First-principles data

compound	space group	case	method	calculated lowest direct bandgap [eV]	lab value
LuB₃O₆	C2, monoclinic	-	GGA-PBE	5.298	-
BaSrPbZrO₆	F4̄3m, cubic	-	GGA-PBE	2.402	-
BiTeCl (bismuth tellurium chloride)	P6₃mc, hexagonal	-	GGA-PBEsol	1.142	band gap 0.77 eV (an absorption edge that doping may raise slightly, at 5 K, by infrared transmission, on thin flakes)
GeSiO₄	Cmmm, orthorhombic	in the SnSiO₄ lattice	WC	1.087	-
wurtzite cadmium monosulfide	P6₃mc, hexagonal	-	GGA-PBEsol	1.087	band gap 2.4 eV (bulk)
HfPtSe₂Te₂	-	two-dimensional crystal, biaxial in-plane strain ε = +1.5%	HSE06@PBE	1.246	-
MoSeTe	P6̄m2, hexagonal	-	GW (G0W0@PBE)	1.012	-
cuprite (red copper oxide)	-	-	HSE	1.985	optical gap 2.0 eV (cuprite, cubic Pn-3m, single crystal, 300 K, Cu K-edge RIXS)
Ga₃PAs₂	P3m1, trigonal	[11̄00]–[0001] shear strain: +3.38%	WC	0.604	-
MgZnO2	R-3m	-	GGA-PBEsol	2.880	MgZnO2 (alloy, P63mc): band gap 4.5 eV (film)
YLuAl2O6	P-3m1	-	HSEsol	5.594	-
Sc2H3P3O9	P63/m	-0.75% biaxial strain in the (0001) plane	HSE	6.743	-
CdF2	P42/mnm	-	PBE0	5.679	CdF2 (Fm-3m): smallest direct gap 8.7 eV
WSeS (tungsten sulfide selenide)	P3̄m1, trigonal	-	HSE06@PBE	1.417	WSeS (alloy, P63/mmc): optical gap 1.77 eV (1 layer, micro-photoluminescence peak)
1T-HfS2	P-3m1	-	GW (G0W0@PBE)	2.718	-
CSi₃O₈	R3m, rhombohedral	-	HSE	6.915	-
Ga₂SeS	P6̄m2, hexagonal	under uniaxial strain of -2.4% in the [11̄00] direction, other dimensions fixed	vdW-DF2	1.186	-
HfSiC₂	P3m1, trigonal	-	WC	0.884	-
Cd₅Hg₃Te₈	Pm, monoclinic	50% unlike-species pairs, Pm ordering	mBJ	0.929	-
Sc₂BAl₃N₆	Cm, monoclinic	-	revTPSS	2.087	-
In₃GaTe₂Se₂	P3m1, trigonal	+1% uniaxial deformation along [11̄00]	r²SCAN	0.474	-
wurtzite InN	P63mc	-	PBE0	1.266	band gap 0.7 eV (300 K, direct)
TiSiC₂	P3m1, trigonal	-0.5% (112̄0) biaxial strain	revPBE	0.729	-
Sn₄Se₅S₃	Cm, monoclinic	-	HSE06@PBE	1.099	-